Simulation summary

We ran DFT (r2SCAN) on In2NAs (space group R3m) and found that its D_calc is 6.150 g/cm^3, its nearest-neighbor distance averaged over all atoms is 2.297 Å, its length of lattice vector a is 3.888 Å, its lattice parameter c is 19.72 Å and its As-site bond length averaged over the 4 nearest neighbours is 2.569 Å. When InSbO4 (space group P21/c) is calculated with DFT (r2SCAN), the mean electronic dielectric constant ε_∞ is 4.160 and the static refractive index n(0) averaged over directions is 2.040. We ran r2SCAN+rVV10 on CuOSc2 (space group R3m) (biaxial ε_∥ = -1.5%, (0001) plane) and found that its average DOS within approximately ±0.2 eV of the Fermi level is 0.686 states/eV per atom, its avg. Fermi velocity v_F is 2.342 10⁵ m/s, its ΔE vs. the undeformed cell is 4.468 meV atom⁻¹ and its average in-plane stress (tensile positive) is -3.413 GPa. We ran DD-RSH-CAM on rubidium dibromoiodide (space group R-3m) (at the lattice parameters of KIBr2) and found that its computed smallest direct gap is 4.832 eV. We ran MACE-MPA-0 (machine-learned potential) on MoN2Ti2V (space group Imm2) (-2% axial strain in the [001] direction) (remark: without LO-TO splitting) and found that its highest optical phonon frequency at Γ is 590 cm⁻¹. When N4TaVZr2 (space group P3m1) is calculated with DFT (PBEsol), the V/N is 11 A^3/atom. When AlNb2Ru3 (space group Cmmm) is calculated with DFT (PBEsol), the ΔH_f is -0.4 eV atom⁻¹. We ran PET-OMAD-S (machine-learned potential) on SnPb3SeTe3 (space group R3m) and found that its wavenumber of the lowest-lying optical phonon at the Brillouin zone centre (negative if imaginary) is 38.11 cm⁻¹. When F6GaLiNa2 (space group Fm-3m) is calculated with DFT (r2SCAN), the wavenumber of the lowest-lying optical phonon at the Brillouin zone centre (negative if imaginary) is -126.0 cm⁻¹, the mean electronic dielectric constant ε_∞ is 1.976, the static refractive index n(0) averaged over directions is 1.406 and the n_e − n_o is 0.000. We ran DFT (r2SCAN) on LaAg2Au2In (space group Imm2) and found that its D_calc is 11.29 g/cm^3, its nearest-neighbor distance averaged over all atoms is 2.947 Å, its length of lattice vector a is 5.582 Å, its cell parameter along the b axis is 5.692 Å, its lattice parameter c is 7.993 Å and its average bond length from Ag to its 6 closest atoms is 2.812 Å. We ran DFT (PBEsol) on AgBa2Br6K (space group R3) and found that its elastic constant C33 is 19.09 GPa, its elastic constant C44 is 5.47 GPa, its Hill-averaged Poisson ratio is 0.397, its polycrystalline longitudinal sound velocity is 2.469 km/s, its transverse sound velocity v_t of the polycrystalline aggregate is 1.022 km/s and its Debye temperature from elastic wave velocities is 103.6 K. We ran DFT (PBEsol) on Al5P3Sb2 (space group R3m) and found that its V/N is 24 A^3/atom. When Ga5N2Sb3 (space group Imm2) is calculated with DFT (PBEsol), the average DOS within approximately ±0.2 eV of the Fermi level is 0.243 states/eV per atom. We ran hybrid DFT (HSE06) on Cd2HgMgSeTe3 (space group Cm) (remark: without LO-TO splitting) and found that its highest optical phonon frequency at Γ is 266 cm⁻¹. We ran PET-MAD-S 1.6 (machine-learned potential) on CdCu2SeSiTe3 (space group Cm) (-3% axial strain in the [100] direction) and found that its V/N is 26 A^3/atom. We ran optB88-vdW on tetragonal strontium hafnate (biaxial ε_∥ = -0.75%, (110) plane) and found that its computed smallest direct gap is 4.186 eV. Experiment gives SrHfO3 (Pnma) a band gap of 6.1 eV (film, spectroscopic ellipsometry). When MgTaPt2 (space group P4/mmm) is calculated with DFT (r2SCAN), the ab-plane electron-phonon resistivity at 300 K is 11.21 micro-ohm cm, the phonon contribution to the c-axis resistivity at 300 K is 7.436 micro-ohm cm, the electron-phonon coupling constant λ is 0.282 and the mean free path of electrons at 300 K is 17.00 nm. When In2Ir2La (space group I4/mmm) is calculated with MACE-MPA-0 (machine-learned potential) (remark: without LO-TO splitting), the highest optical phonon frequency at Γ is 201 cm⁻¹. When wolframite-type scandium tantalate (space group P2/c) is calculated with DFT (LDA), the V/N is 11 A^3/atom. We ran TM on MgO4Sc2 (space group R3m) and found that its ΔH_f is -3.3 eV atom⁻¹. When C40 vanadium disilicide (shear strain of +2.25% between the [11-20] and [1-100] directions) is calculated with DFT (PBEsol) (remark: without LO-TO splitting), the highest optical phonon frequency at Γ is 428 cm⁻¹. We ran DFT (PBEsol) on BiIn2S3SeY (space group Pm) and found that its ΔH_f is -0.9 eV atom⁻¹. When Cd2SSe (space group P-4m2) (biaxial ε_∥ = +4.5%, (110) plane) is calculated with GW (G0W0@HSE06), the computed smallest direct gap is 1.737 eV. When NbPt (space group Pmma) (-0.8% axial strain in the [001] direction) is calculated with hybrid DFT (HSE06), the V/N is 16 A^3/atom. When H6IrLa (space group R-3m) (under biaxial strain of +2.4% in the (11-20) plane, other dimensions fixed) is calculated with DFT (PBEsol), the wavenumber of the lowest-lying optical phonon at the Brillouin zone centre (negative if imaginary) is 58.68 cm⁻¹, the mean electronic dielectric constant ε_∞ is 7.120 and the static refractive index n(0) averaged over directions is 2.668. We ran r2SCAN+SOC on V2AuC (space group R-3m) and found that its average DOS within approximately ±0.2 eV of the Fermi level is 0.584 states/eV per atom and its avg. Fermi velocity v_F is 3.471 10⁵ m/s. We ran SevenNet-l3i5 (machine-learned potential) on Al3CoTi2 (space group R-3m) (4 GPa) and found that its wavenumber of the lowest-lying optical phonon at the Brillouin zone centre (negative if imaginary) is 60.69 cm⁻¹. When FePdNi (space group I4mm) is calculated with DFT (r2SCAN), the wavenumber of the lowest-lying optical phonon at the Brillouin zone centre (negative if imaginary) is 136.4 cm⁻¹. We ran DFT (PBEsol) on CdMg3O4 (space group Cmmm) (5 GPa) (remark: without LO-TO splitting) and found that its highest optical phonon frequency at Γ is 592 cm⁻¹. We ran DFT (PBEsol) on BaCuP (space group I4_1md) and found that its V/N is 22 A^3/atom. We ran MS-PBEl on Al2IrPt (space group I-4m2) and found that its average DOS within approximately ±0.2 eV of the Fermi level is 0.445 states/eV per atom and its avg. Fermi velocity v_F is 5.121 10⁵ m/s. When HSe2Y (space group Pmn2_1) is calculated with r2SCAN+D3(BJ), the V/N is 24 A^3/atom.